Computed values

Crystal, Symmetry, System, measured, Functional, Remark, Result
BiPtLaO6, P312, -, -, OFR2, doubtful, hole mass (harmonic mean over directions) 2.003 m_e
ilmenite CdSnO3, R-3, +1.5% uniaxial strain along [11-20], -, r2SCAN+D3(BJ), -, lowest optical phonon at the zone centre (negative if imaginary) 109.9 cm⁻¹; mean electronic relative permittivity 4.337; long-wavelength refractive index (mean over directions) 2.083
Sn2Li2BrCl5, P1, -, -, r²SCAN, -, calculated band gap 3.89 eV
silica (SiO2), P21/c, (100)-plane biaxial strain: -0.75%, "unstrained SiO2 (amorphous): electronic permittivity 2.25; unstrained SiO2 (amorphous, fused silica): refractive index 1.484 (at 313.2 nm)", GGA-PBEsol, -, lowest optical phonon at the zone centre (negative if imaginary) 19.72 cm⁻¹; mean electronic relative permittivity 2.280; long-wavelength refractive index (mean over directions) 1.510
AlIn2YN4, Pmm2, -, -, GGA-PBEsol, doubtful, static permittivity 12.2
zircon-type BNbO4, -, -, -, r²SCAN, -, lowest optical phonon at the zone centre (negative if imaginary) 150.0 cm⁻¹; mean lattice thermal conductivity at 300 K 39.46 W/(m K); lattice thermal conductivity across the c axis at 300 K 35.33 W/(m K); lattice thermal conductivity along the c axis at 300 K 47.72 W/(m K); mean lattice thermal conductivity at 300 K with a single isotope of each element 39.64 W/(m K)
SnZrBa2O6, Fm-3m, -, -, r²SCAN, doubtful, mean lattice thermal conductivity at 300 K 8.557 W/(m K); mean lattice thermal conductivity at 300 K with a single isotope of each element 8.668 W/(m K)
1T-titanium diselenide, P-3m1, +1.2% axial strain in the [11-20] direction, unstrained TiSe2 (P-3m1): volume 21.80 Å³/atom (diffraction), vdW-DF3-opt2, -, volume 21.5 Å³/atom
AuPd4, Immm, (010)-plane biaxial strain: +1.5%, -, HSE, -, calculated band gap 0.00 eV
CoFeSi2, C2/m, -, -, GGA-PBEsol, -, density of states within about 0.4 eV of the Fermi level 0.556 states/eV per atom; spin polarisation near the Fermi level 35.50 %; highest zone-centre vibration of the computed cell 378.6 cm⁻¹; largest spin moment on one atom 0.541 μB
Sn2Cu2As3Sb, C2, -, -, HSE, -, density of states within about 0.2 eV of the Fermi level 0.348 states/eV per atom
MoZrHfN3, P63mc, -, -, GGA-PBEsol, without LO-TO splitting, top optical phonon 628 cm-1
ZnPtMg2, P63/mmc, -, -, HSE, without LO-TO splitting, top optical phonon 317 cm-1
Be3HgSTe3, Amm2, -, -, vdW-DF2, -, hole mass (harmonic mean over directions) 0.180 m_e
cadmium titanate (CdTiO3), Cmc21, -, "CdTiO3 (Pnma): band gap 2.8 eV (powder, diffuse reflectance)", GGA-PBEsol, -, calculated smallest direct gap 2.151 eV
YLuGa2Te6, Cm, -, -, rVV10, -, bulk modulus 27 GPa